First-principles data

At the DFT-r2SCAN level, HgBe4TeSe3 [R3m] (temperature: 300) shows a lattice thermal conductivity along the c axis at 300 K (BTE, r2SCAN) of 3.51 W/m-K.

At the DFT-r2SCAN level, K2CuAl3Te6 [C2/c] (temperature: 300) shows a lattice thermal conductivity along the c axis at 300 K (BTE, r2SCAN) of 0.21 W/m-K.

According to r²SCAN+rVV10, RaBa$_{11}$Te$_4$O$_{24}$ [No. 88] (temperature: 300) has a lattice thermal conductivity along the c axis at 300 K (BTE, r2SCAN) of 0.63 W/m-K.

At the DFT-r2SCAN level, IrTaO$_4$ [No. 113] (temperature: 300) shows a lattice thermal conductivity along the c axis at 300 K (BTE, r2SCAN) of 15.50 W/m-K.

At the r²SCAN+rVV10 level, HfSeS2 [P21/m] (temperature: 300) shows a lattice thermal conductivity along the c axis at 300 K (BTE, r2SCAN) of 1.57 W/m-K.

At the DFT-r2SCAN level, La2ScAlO6 [P21/c] (temperature: 300) shows a lattice thermal conductivity along the c axis at 300 K (BTE, r2SCAN) of 4.13 W/m-K.

At the DFT-r2SCAN level, bixbyite Sc$_2$O$_3$ (temperature: 300) shows a lattice thermal conductivity along the c axis at 300 K (BTE, r2SCAN) of 14.22 W/m-K. In experiments on Sc2O3 (Ia-3), the thermal conductivity is 17 W/(m K) (bixbyite, 298 K).

At the r²SCAN+rVV10 level, K$_2$NaAgAl$_4$S$_8$ [No. 14] (temperature: 300) shows a lattice thermal conductivity along the c axis at 300 K (BTE, r2SCAN) of 0.58 W/m-K.

According to r²SCAN+D4, CdSb$_2$I$_2$ [No. 166] (temperature: 300) has a lattice thermal conductivity along the c axis at 300 K (BTE, r2SCAN) of 0.30 W/m-K.

At the DFT-r2SCAN level, MgTeO$_4$ [No. 65] (temperature: 300, grain: 20) shows a lattice thermal conductivity along the c axis at 300 K (BTE, r2SCAN) of 49.93 W/m-K.

At the r²SCAN+rVV10 level, NaMg2AlS4 [Pmn21] (temperature: 300, grain: 20) shows a lattice thermal conductivity along the c axis at 300 K (BTE, r2SCAN) of 5.68 W/m-K.

According to DFT-r2SCAN, Sc$_2$TeO$_6$ [No. 136] (temperature: 300) has a lattice thermal conductivity along the c axis at 300 K (BTE, r2SCAN) of 19.06 W/m-K.

According to DFT-r2SCAN, schafarzikite-type MgSb$_2$O$_4$ (temperature: 300) has a lattice thermal conductivity along the c axis at 300 K (BTE, r2SCAN) of 6.45 W/m-K.

According to DFT-r2SCAN, BeBON [No. 160] (temperature: 300) has a lattice thermal conductivity along the c axis at 300 K (BTE, r2SCAN) of 257.77 W/m-K.

According to DFT-r2SCAN, ZrSnO$_4$ [No. 65] (temperature: 300, grain: 20) has a lattice thermal conductivity along the c axis at 300 K (BTE, r2SCAN) of 30.27 W/m-K.

According to DFT-r2SCAN, AgBe3AlO5 [P-3m1] (temperature: 300) has a lattice thermal conductivity along the c axis at 300 K (BTE, r2SCAN) of 15.46 W/m-K.

At the r²SCAN+rVV10 level, KSnSb [No. 186] (temperature: 300) shows a lattice thermal conductivity along the c axis at 300 K (BTE, r2SCAN) of 1.65 W/m-K.

According to DFT-r2SCAN, θ-Al2O3 [C2/m] (temperature: 300) has a lattice thermal conductivity along the c axis at 300 K (BTE, r2SCAN) of 34.92 W/m-K and a r2SCAN lattice thermal conductivity to linear CTE ratio κ$_L$/α at 300 K of 8.38 MW/m. As measured, Al2O3 (sapphire, R-3c) has a thermal conductivity of 35.1 W/(m K) (single crystal, along c, 300 K).

According to DFT-r2SCAN, Sr3Ge2O7 [I4/mmm] (temperature: 300) has a lattice thermal conductivity along the c axis at 300 K (BTE, r2SCAN) of 5.15 W/m-K.

According to DFT-r2SCAN, Sm$_6$MoO$_{12}$ [No. 148] (temperature: 300) has a lattice thermal conductivity along the c axis at 300 K (BTE, r2SCAN) of 4.16 W/m-K.

At the r²SCAN+rVV10 level, Cs$_2$BiSb [No. 19] (temperature: 300) shows a lattice thermal conductivity along the c axis at 300 K (BTE, r2SCAN) of 0.24 W/m-K.

According to DFT-r2SCAN, pyrite-type MgSe$_2$ (temperature: 300) has a lattice thermal conductivity along the c axis at 300 K (BTE, r2SCAN) of 6.36 W/m-K.

According to DFT-r2SCAN, SrPt$_4$As$_6$ [No. 148] (temperature: 300) has a lattice thermal conductivity along the c axis at 300 K (BTE, r2SCAN) of 14.30 W/m-K.

According to DFT-r2SCAN, ordered LiTaTe$_{0.5}$Se$_{1.5}$ [No. 156] (temperature: 300) has a lattice thermal conductivity along the c axis at 300 K (BTE, r2SCAN) of 1.31 W/m-K.

At the r²SCAN+rVV10 level, 2H-WSeS [No. 186] (temperature: 300) shows a lattice thermal conductivity along the c axis at 300 K (BTE, r2SCAN) of 3.24 W/m-K and a gain in phonon thermal conductivity at 300 K on removing isotope scattering (r2SCAN with a dispersion correction) of 7.7 %.

At the DFT-r2SCAN level, Rb$_2$ZnSiTe$_4$ [No. 121] (temperature: 300) shows a lattice thermal conductivity along the c axis at 300 K (BTE, r2SCAN) of 1.80 W/m-K.

According to r²SCAN+rVV10, antifluorite Mg$_2$Sn [No. 225] (temperature: 300) has a lattice thermal conductivity along the c axis at 300 K (BTE, r2SCAN) of 8.64 W/m-K and a gain in phonon thermal conductivity at 300 K on removing isotope scattering (r2SCAN with a dispersion correction) of 6.5 %. In experiments on it, the thermal conductivity is 9.2 W/(m K) (antifluorite, 300 K).

At the r²SCAN+rVV10 level, SnS [No. 40] (temperature: 300) shows a lattice thermal conductivity along the c axis at 300 K (BTE, r2SCAN) of 1.67 W/m-K. In experiments on SnS (Pnma), the thermal conductivity is 1.918 W/(m K) (polycrystal, 99% dense, 323 K, total conductivity from thermal diffusivity).

According to r²SCAN+rVV10, WMoI4 [Cmc21] (temperature: 300) has a lattice thermal conductivity along the c axis at 300 K (BTE, r2SCAN) of 0.89 W/m-K.

According to r²SCAN+rVV10, Cs$_2$PdSe$_{16}$ [No. 117] (temperature: 300) has a lattice thermal conductivity along the c axis at 300 K (BTE, r2SCAN) of 0.23 W/m-K.

At the r²SCAN+rVV10 level, Al$_2$CO [No. 122] (temperature: 300, grain: 20) shows a lattice thermal conductivity along the c axis at 300 K (BTE, r2SCAN) of 51.00 W/m-K.

According to DFT-r2SCAN, ordered Ga$_{0.5}$Al$_{1.5}$O$_3$ [No. 146] (temperature: 300, grain: 20) has a lattice thermal conductivity along the c axis at 300 K (BTE, r2SCAN) of 19.56 W/m-K.